Simulation summary

Q: What does PBEsol give for MnTi2SnO6 in R3 (+1% biaxial strain in the (0001) plane) (remark: doubtful: the k-points may have missed a band edge, or a crossing of bands)?
A: The CBM effective mass is 2.75 mₑ.

Task: estimate the PBEsol result for InBi in No. 194.
Answer: D_calc 8.973 g cm⁻³, mean nearest-neighbour (NN) spacing 3.124 Å, unit-cell parameter a 4.163 Å, c lattice constant 7.986 Å and minimum Bi–neighbor distance d_min 3.124 Å

Task: estimate the r2SCAN+SOC result for In2SiS in R3m (remark: doubtful: it includes the strain energy of another functional's geometry).
Answer: formation enthalpy -0.19 eV atom⁻¹

Task: estimate the SevenNet-l3i5 (machine-learned potential) result for antifluorite Sr₂Si.
Answer: isotropic aggregate V_P 4.050 km/s, polycrystalline shear wave velocity 2.219 km/s and θ_D from elastic constants 219.3 K

Task: estimate the GFN1-xTB (tight binding) result for B3 AgBr.
Answer: Poisson's ratio ν_H in the Hill approximation 0.429, isotropic aggregate V_P 3.022 km/s, polycrystalline shear wave velocity 1.065 km/s and θ_D from elastic constants 114.0 K
In the lab, AgBr (Fm-3m) shows a longitudinal speed of sound of 2.9 km/s and a Debye temperature of 150 K. In the lab, AgBr (rock salt, Fm-3m) shows a Poisson's ratio of 0.398 (298 K, Hill average of single-crystal constants, ultrasonic pulse).

Q: What does PBE give for Cs₄TiGeCl₁₂ in No. 166 (2 GPa)?
A: The unit-cell parameter a is 7.135 Å, the c lattice constant is 34.92 Å, the D_calc is 3.487 g cm⁻³, the mean nearest-neighbour (NN) spacing is 2.615 Å, the shortest Cl nearest-neighbour distance is 2.329 Å and the maximum distance from Cl to its first-shell neighbors is 2.355 Å.

Q: What does PBEsol give for Ga₃Al₂P₄As in No. 8 ([001] axis strained uniaxially by +1%)?
A: The maximum distance from P to its first-shell neighbors is 2.385 Å and the average lateral strain is -0.195 %.

Q: What does LDA give for OsBC in No. 186?
A: The N(E) within ~0.2 eV of E_F is 0.441 states/eV per atom.

Q: What does PBE+D3(BJ) give for HfZrSi₂O₈ in No. 12?
A: The theoretical minimum direct band gap is 2.709 eV.

Q: What does RPBE give for CaCu5-type YCu₅?
A: The N(E) within ~0.2 eV of E_F is 0.570 states/eV per atom.

Q: What does PBE give for RuCoSi4 in R-3m?
A: The formation enthalpy is -0.36 eV atom⁻¹.

Task: estimate the PBE+U result for Tl₂VO₂F in No. 12.
Answer: highest spin moment of any atom 1.880 Bohr magnetons

Q: What does PBE give for Cu2CdSnS4 in I-42m (on the lattice of Cu2CdSnSe4)?
A: The mean nearest-neighbour (NN) spacing is 2.511 Å and the mean bond length between the S site and its 4 nearest neighbours is 2.551 Å.

Task: estimate the PBEsol result for HfZr3O8 in P-4m2 (-2% uniaxial strain along [110]).
Answer: atomic volume 10.9 A^3/atom

Task: estimate the PBE result for TbNi4P2 in P42/mnm (remark: 4f levels left out).
Answer: theoretical E_g sampled on the k-grid (possibly larger than the full-zone gap, set to 0 when less than 0.1 eV) 0.00 eV

Q: What does WC give for a two-dimensional structure of PbSnO₂ (strained +3.2% along both in-plane axes)?
A: The CBM effective mass is 0.50 mₑ.

Task: estimate the PBEsol result for delafossite AgInO₂ in No. 166 (ε_biax = -1.2% in the (101̄0) plane).
Answer: c lattice constant 18.59 Å, D_calc 7.316 g cm⁻³, mean nearest-neighbour (NN) spacing 2.072 Å, shortest In nearest-neighbour distance 2.164 Å, maximum distance from In to its first-shell neighbors 2.182 Å and lattice strain perpendicular to the (101̄0) planes 1.173 %
Experiment gives unstrained AgInO2 (R-3m) a = 3.277, c = 18.878 Å (diffraction).

Q: What does PET-MAD-S 1.6 (machine-learned potential) give for Ge₇SeTe₆ in No. 146 (ε_biax = -3.6% in the (0001) plane)?
A: The total energy per atom referenced to zero strain is 14.28 meV/atom and the average in-plane stress (σ_xx + σ_yy)/2 (tensile > 0) is -2.156 GPa.

Q: What does PBEsol give for TaSi5C6 in P3m1?
A: The formation enthalpy is -0.13 eV atom⁻¹.

Q: What does MS2 give for Sc₂FeO₃S in No. 187 (antiferromagnetic order between adjacent (0001) planes)?
A: The N(E) within ~0.4 eV of E_F is 0.059 states/eV per atom and the highest spin moment of any atom is 3.602 Bohr magnetons.

Task: estimate the HSE06@PBE result for GaP in No. 166.
Answer: theoretical bandgap 1.43 eV
Measurements on GaP (F-43m) find a band gap of 2.24 eV (300 K).

Q: What does PBEsol+D3(BJ) give for a sheet of InSe?
A: The EA is 4.20 eV.

Q: What does PBE give for TiSiC2 in P63mc (P3m1 order with 50% unlike pairs)?
A: The total energy minus that of the P3m1 configuration in which 25% of pairs are unlike is 42.67 meV/atom.

Task: estimate the PBEsol result for ZrTaN₂ in No. 164.
Answer: formation enthalpy -1.33 eV atom⁻¹

Task: estimate the PBEsol result for LaCaAlTiO6 in F-43m.
Answer: isotropic shear modulus μ (Hill approximation) 119.5 GPa, modulus of elasticity (Hill average) 298.4 GPa, elastic constant C11 347.2 GPa, elastic constant C12 122.8 GPa and elastic constant C44 124.6 GPa

Q: What does rSCAN give for AlSb in No. 216?
A: The theoretical bandgap is 1.48 eV.
Measurements on it find a band gap of 1.6 eV.

Task: estimate the HSE06@PBE result for 19H-SiC in No. 156 (ε_biax = +1% in the (101̄0) plane).
Answer: theoretical minimum direct band gap 4.127 eV
As measured, unstrained SiC (3C, F-43m) has a smallest direct gap of 6.0 eV (298 K).

Q: What does HSEsol give for SnO₂ in No. 186?
A: The theoretical minimum direct band gap is 3.079 eV.
Measurements on SnO2 (rutile, P42/mnm) find a band gap of 3.62 eV (298 K).

Q: What does r2SCAN give for Sr3Ir2O7 in Ccce (+1% uniaxial strain along [100])?
A: The maximum distance from O to its first-shell neighbors is 2.031 Å and the average lateral strain is -0.341 %.

Q: What does PBEsol give for VNbO₄ in No. 65?
A: The unit-cell parameter a is 6.568 Å, the lattice constant b is 6.660 Å, the c lattice constant is 2.954 Å, the D_calc is 5.341 g cm⁻³ and the mean nearest-neighbour (NN) spacing is 1.971 Å.

Q: What does PBEsol give for PtPd₂NiSi₄ in No. 6 (+2.25% shear, axes [001] and [010])?
A: The mean nearest-neighbour (NN) spacing is 2.372 Å, the shortest Si nearest-neighbour distance is 2.342 Å and the maximum distance from Si to its first-shell neighbors is 2.825 Å.

Task: estimate the r2SCAN+D3(BJ) result for AuCu₃O₂ in No. 166 (2.5 GPa).
Answer: CBM effective mass 0.90 mₑ